When BaPbHf$_2$O$_6$ (space group R3, no. 146) is calculated with DFT-HSE06, the magnetic moment is 0.00 μ_B/atom.

We ran r2SCAN, with independent particles on CaNi2Al (space group P63/mmc) and found that its k (film, λ = 193 nm) is 1.12 and its thin-film refractive index (n) at λ = 193 nm is 1.36.

When Cu$_2$HgSiTe$_2$S$_2$ (space group C2, no. 5) (temperature: 300, mass of: Hg, mass: 65.4) is calculated with Boltzmann equation in r2SCAN, with Hg's mass set to 65.4, the directionally averaged κ$_L$ at 300 K from the r2SCAN phonon BTE with one element's mass altered is 2.28 W m⁻¹ K⁻¹, the largest principal value of the r2SCAN BTE lattice thermal conductivity tensor at 300 K with the mass of one element artificially altered is 2.48 W m⁻¹ K⁻¹, the minimum over directions of the lattice thermal conductivity κ$_l$ at 300 K from r2SCAN Boltzmann transport with mass substitution on one element is 1.91 W m⁻¹ K⁻¹, the lattice thermal conductivity anisotropy κ$_{max}$/κ$_{min}$ at 300 K with one element's mass changed (BTE, r2SCAN) is 1.30, the isotopically pure average lattice thermal conductivity at 300 K (r2SCAN, BTE, one element's mass changed) is 2.29 W m⁻¹ K⁻¹ and the mean relative phonon linewidth at 300 K (BTE, r2SCAN, one element's mass changed) is 3.59 %.

When Nd$_2$SnTe (space group I4$_1$/amd, no. 141) is calculated with DFT-HSE06 (remark: without scattering by electrons; metallic, and in good metals electrons carry most of the heat; the lattice part leaves out scattering by electrons, so may be too high), the phonon thermal conductivity along a at 300 K from the BTE with HSE06 force constants is 20.42 W m⁻¹ K⁻¹, the lattice thermal conductivity along the b axis at 300 K from the Boltzmann transport equation with HSE06 is 20.42 W m⁻¹ K⁻¹, the BTE-predicted c-direction phonon thermal conductivity κ$_{ph}$ at 300 K in HSE06 is 15.45 W m⁻¹ K⁻¹, the mean lattice contribution to the thermal conductivity at 300 K with all elements monoisotopic (Boltzmann equation, HSE06) is 20.12 W m⁻¹ K⁻¹ and the HSE06 BTE lattice thermal conductivity κ$_L$ in the best-conducting direction at 300 K is 20.42 W m⁻¹ K⁻¹.

We ran r2SCAN, intrinsic part, bands filled at 300 K on La$_7$Ir$_5$ (space group C2/m, no. 12) and found that its r2SCAN spin Hall conductivity with spin polarization parallel to the spin current is 126 ħ/e S/cm and its spin-Hall conductivity (SHC) at the r²SCAN level is 431 ħ/e S/cm.

When Sc$_2$InO (space group P6$_3$/mmc, no. 194) (temperature: 300) is calculated with Boltzmann equation in r2SCAN (remark: without scattering by electrons; metallic, and in good metals electrons carry most of the heat; the lattice part leaves out scattering by electrons, so may be too high), the r²SCAN-calculated mean κ$_{ph}$ at 300 K is 10.21 W m⁻¹ K⁻¹, the smallest principal value of the lattice thermal conductivity tensor at 300 K from the Boltzmann transport equation with r²SCAN is 7.46 W m⁻¹ K⁻¹ and the r2SCAN Boltzmann-transport lattice thermal conductivity anisotropy (highest/lowest direction) at 300 K is 1.55.

We ran G0W0@r2SCAN on K$_2$BaBi$_3$O$_9$ (space group P-3m1, no. 164) and found that its quasiparticle band narrowing at the Fermi energy (G₀W₀ on top of r²SCAN) is -11 %, its occupied band width W$_{occ}$ (G0W0 starting from r²SCAN) is 14.42 eV and its quasiparticle renormalization factor Z at E$_F$ from G₀W₀ on top of r²SCAN is 0.656.

We ran DFT-r2SCAN on γ-Bi$_2$MoO$_6$ (gap: HSE06, wavelength: 589, thickness: 500) and found that its calculated E$_P$ at the smallest direct gap is 0.01 eV.

When the (010) GdAu surface (space group Cmcm, no. 63) is calculated with DFT-r2SCAN, the E$_{surf}$ is 0.99 J m⁻².

We ran Boltzmann equation in PET-MAD, on a structure that the potential relaxed and DFT didn't on molybdenum(IV) oxide (space group Pnma, no. 62) (temperature: 300) and found that its relative coherence contribution to the lattice thermal conductivity at 300 K (BTE, machine-learned potential) is 3.19 %, its relative contribution of four-phonon processes to the scattering of heat-carrying modes at 300 K, from the Boltzmann transport equation with a machine-learned potential is 3.5 %, its phonon mean-free-path at a normalised accumulated thermal conductivity of 0.5 at 300 K (Peierls–Boltzmann equation, ML interatomic potential) is 60.2 nm, its lattice contribution to the a-axis thermal conductivity at 300 K (MLFF + BTE) is 12.94 W m⁻¹ K⁻¹, its BTE-calculated LTC along the b axis at 300 K using a machine-learning force field (MLFF) is 10.88 W m⁻¹ K⁻¹ and its lattice thermal conductivity along [001] at 300 K obtained by solving the BTE with MLIP force constants is 9.55 W m⁻¹ K⁻¹.

When InCrTeO6 (space group P-31c) is calculated with HSE06, on the structure from r2SCAN, of the electrons alone, at long wavelengths, the linear birefringence is 0.171 and the refractive index is 2.034.

When Ni6O7 (space group P-1) is calculated with r2SCAN+U, the modulus of rigidity is 93 GPa and the Young's modulus E is 237 GPa.

When Si$_2$Se (space group Cmcm, no. 63) is calculated with DFT-r2SCAN, the density ρ is 3.17 g/cm3, the formation energy ΔE$_{cp}$ relative to the most competing phases is 58 meV/atom and the energy of cohesion is 4.16 eV per atom.

When As$_5$Se$_8$ (space group F-43m, no. 216) is calculated with r2SCAN+rVV10, the magnetic moment is 0.00 μ_B/atom.

When Chevrel-phase Mo$_3$Se$_4$ is calculated with G0W0@r2SCAN, the quasiparticle band narrowing at the Fermi energy (G₀W₀ on top of r²SCAN) is 1 %, the occupied band width W$_{occ}$ (G0W0 starting from r²SCAN) is 5.69 eV and the quasiparticle renormalization factor Z at E$_F$ from G₀W₀ on top of r²SCAN is 0.657.

When Rh$_5$Ge$_3$ (space group Pbam, no. 55) is calculated with DFT-r2SCAN, the modulus of rigidity is 61 GPa and the Young's modulus E is 165 GPa.

We ran DFT-r2SCAN on Y-124 (Y124) and found that its cell volume per atom is 13.4 Å3/atom. As measured, Ba2YCu4O8 (Cmmm) has a volume of 13.47 Å³/atom (diffraction).

When BeHCl (space group Cmc2$_1$, no. 36) is calculated with rev-vdW-DF2, the E$_f$ is -0.85 eV per atom.

We ran DFT-r2SCAN on Pr12MgNi6 (space group Im-3) and found that its bulk modulus K is 43 GPa.

We ran DFT-PBEsol on Ti3ZnO (space group P4/mbm) and found that its magnetic moment is 0.00 μ_B/atom.

We ran r2SCAN+U+rVV10 on magnesium orthovanadate (space group Cmce, no. 64) and found that its bulk modulus K is 123 GPa.

When the (102) MgHg$_2$ZnTe$_4$ surface (space group I-4, no. 82) is calculated with r2SCAN+rVV10, the E$_{surf}$ is 0.35 J m⁻².

We ran DFT-HSE06 on YWN$_3$ (space group C2/c, no. 15) and found that its calculated energy gap is 3.38 eV.

When Bi10Te3 (space group R-3m) is calculated with r2SCAN+D4, the bulk modulus K is 31 GPa.

When Ho$_2$FeAl$_3$ (space group R-3m, no. 166) is calculated with r2SCAN+rVV10 (remark: 4f moments left out), the magnetic moment is 0.43 μ_B/atom.

We ran DD-r2SCANH with spin-orbit coupling on Mg$_2$GaSbO$_6$ (space group R3, no. 146) and found that its E$_g$^dir − E$_g$ (DD-r2SCANH) is 0.13 eV.

When the (011) BaCu$_3$Se$_3$ surface (space group Immm, no. 71) is calculated with DFT-r2SCAN, the E$_{vac}$ − E$_F$ is 4.78 eV.

When L10 PdCd (wavelength: 633, thickness: 10) is calculated with DFT-r2SCAN, the minimum plasma frequency over polarization directions is 6.37 eV, the plasma frequency anisotropy ω$_p$,mid/ω$_p$,max along the principal axes is 0.73, the reflectivity at 633 nm is 62 %, the localized surface plasmon resonance quality factor −ε$_1$/ε$_2$ at 633 nm is 0.64, the color coordinate L* is 80 and the redness (a*) is 4.

When wurtsalt ZnZrN2 (space group P3m1) is calculated with Boltzmann equation in the hybrid HSE06, the κ$_C$/(κ$_P$ + κ$_C$) at 300 K (phonon BTE, HSE06) is 2.48 %, the anisotropy factor κ$_{lat}$(max)/κ$_{lat}$(min) at T = 300 K from the BTE with the HSE06 hybrid functional is 1.06, the lattice contribution to the thermal conductivity at 300 K, minimized over direction (Boltzmann equation, HSE06 hybrid functional) is 8.90 W m⁻¹ K⁻¹, the average fractional linewidth Γ/ω at T = 300 K from the HSE06 phonon BTE is 2.99 % and the κ$_l$,avg (HSE06, T = 300 K) is 9.25 W m⁻¹ K⁻¹.

We ran DFT-HSE06 on La$_2$ZrO$_5$ (space group Pnma, no. 62) and found that its phonon thermal conductivity κ$_{ph}$ at 300 K in the best heat-conducting direction, calculated with HSE06 is 4.08 W m⁻¹ K⁻¹.

We ran HSE06, on the structure from r2SCAN+U, of the electrons alone, at long wavelengths on thortveitite-type manganese(II) pyrovanadate and found that its linear birefringence is 0.062 and its refractive index is 2.228.

When ScVO3 (space group Ibca) is calculated with DFT-r2SCAN (remark: the magnetic order is undecided), the magnetic moment is 0.40 μ_B/atom.